Calculated properties

Ba2LaNbO6 in I4/m (+1.6% uniaxial strain along [100]) was studied in PET-OMAD-S (machine-learned potential) (remark: without LO-TO splitting), where its top optical phonon equals 733 cm-1.
Within LDA, LaCu2BiO2Te2 in P4mm is found to have a volume of 18.9 Å³/atom.
Within r²SCAN, AgGa5Te8 in P-42m is found to have a hole mass (harmonic mean over directions) of 0.661 m_e.
LaPtBiO6 in P312 was studied in MACE-MPA-0 (machine-learned potential), where its lowest optical phonon at the zone centre (negative if imaginary) equals 89.20 cm⁻¹.
A15 Mo3Sn in Pm-3n was studied in TM, where its energy of formation equals -0.07 eV/atom.
silver aluminum diselenide in P42/m was studied in r²SCAN, where its calculated smallest direct gap equals 3.118 eV. As measured, AgAlSe2 (I-42d) has a band gap of 2.55 eV.
Sr2Al3Ge in R-3m (fixed Sr2Al3Sn cell) was studied in PBEsol, where its resistivity from phonons at 300 K (in the basal plane) equals 33.17 μΩ cm, its resistivity from phonons at 300 K (along c) equals 34.47 μΩ cm, its electron-phonon coupling constant λ equals 0.657 and its electrons' mean free path at 300 K equals 5.192 nm.
CoAl2 in P4/mmm was studied in HSE06, where its density of states within about 0.4 eV of the Fermi level equals 0.274 states/eV per atom, its shear modulus (Hill average) equals 74.94 GPa, its Young's modulus (Hill average) equals 190.3 GPa, its highest zone-centre vibration of the computed cell equals 419.5 cm⁻¹, its Poisson's ratio (Hill average) equals 0.270 and its longitudinal speed of sound in a polycrystal equals 7.405 km/s.
Within r²SCAN, corundum-type V2O3 in R-3c (+2.4% uniaxial strain along [0001]) (remark: without LO-TO splitting) is found to have a top optical phonon of 555 cm-1.
Within HISS+SOC, SrW2O6 in C2/m (-1.5% biaxial (001) strain at constant perpendicular cell length) is found to have a calculated band gap of 3.03 eV.
3C-gallium(III) phosphide was studied in rSCAN, where its energy of formation equals -0.52 eV/atom. In the lab, it shows a formation enthalpy of -24 kcal/mol (298 K).
SrCdSn2O6 in R3 was studied in r2SCAN+D3(BJ)-ATM, where its mean electronic relative permittivity equals 3.957, its long-wavelength refractive index (mean over directions) equals 1.989 and its birefringence (extraordinary less ordinary index) equals -0.055.
Ta2O5 in Cmmm (+1% biaxial strain in the (001) plane) was studied in LDA, where its volume equals 13.7 Å³/atom. As measured, unstrained Ta2O5 (Pmmm) has a volume of 12.73 Å³/atom (diffraction).
Within rVV10+SOC, BaMnAs in P4/nmm is found to have a density of states within about 0.2 eV of the Fermi level of 0.693 states/eV per atom, a largest spin moment on one atom of 2.006 μB and a largest orbital moment on one atom, in size of 0.027 μB.
LaYPd2 in Pm was studied in HSE06, where its calculated band gap equals 0.00 eV.
SrZnAsF in P4/nmm (fixed BaZnAsF cell) was studied in HSE06@PBE, where its calculated smallest direct gap equals 1.350 eV.
Within PBEsol, K2HgBr2Cl2 in C2/m is found to have an energy of formation of -1.37 eV/atom.
C4S6 in P21/c was studied in LDA, where its energy of formation equals 0.26 eV/atom.
Within PBEsol, Co2Al2PbSi in Imma is found to have a volume of 15.2 Å³/atom.
Ni2AuZn3 in P4/mmm was studied in PBEsol, where its bulk modulus equals 158 GPa.
Cs2CaCd2S4 in C2/m was studied in BLYP (remark: doubtful: it includes the strain energy of another functional's geometry), where its energy of formation equals -1.20 eV/atom.
CsNbO3 in R3m was studied in MS-PBEl, where its mean electron mass equals 1.67 m_e.
TiZrSnC in P-6m2 was studied in PBEsol, where its density of states within about 0.2 eV of the Fermi level equals 0.439 states/eV per atom, its shear modulus (Hill average) equals 94.18 GPa, its Young's modulus (Hill average) equals 231.3 GPa, its elastic constant C11 equals 258.9 GPa, its elastic constant C12 equals 69.83 GPa and its elastic constant C13 equals 89.83 GPa.
Within r2SCAN+D3(BJ), tetragonal YNbO4 in I41/a (+0.75% uniaxial strain along [001]) is found to have a volume of 12.3 Å³/atom. As measured, unstrained YNbO4 (C2/c) has a volume of 12.22 Å³/atom (diffraction).
MgSiO3 in R32 was studied in G0W0+BSE, where its refractive index at 589 nm with excitons equals 1.706. Measurements on MgSiO3 (enstatite (orthorhombic)) find a refractive index of 1.65 (at 589 nm, single value).
LiBeP in R-3m was studied in LDA, where its mean electron mass equals 0.32 m_e.
Within LDA, CsCl-type TiRu is found to have a density of states within about 0.4 eV of the Fermi level of 0.297 states/eV per atom.
Within PBEsol, dicobalt nitride in Pnnm is found to have an energy of formation of -0.06 eV/atom.
Within LAK, lutetium monosilicide in Cmcm (fixed HfSi cell) is found to have a density of states within about 0.2 eV of the Fermi level of 0.480 states/eV per atom.
silver(I) iodate in R3m was studied in GW (G0W0@PBE), where its calculated smallest direct gap equals 3.640 eV. As measured, AgIO3 (Pca21) has a band gap of 3.4 eV (approximate value).
alpha′-Ag3In (uniaxial strain ∥ [111]: -1%) was studied in HISS (remark: doubtful: the k-mesh, or the interpolation on it, may be too coarse), where its energy relative to the unstrained cell equals 0.774 meV/atom and its uniaxial stress, positive in tension equals -1.411 GPa.
Within r²SCAN, Ta3NbPt in Cm is found to have an energy of formation of -0.30 eV/atom.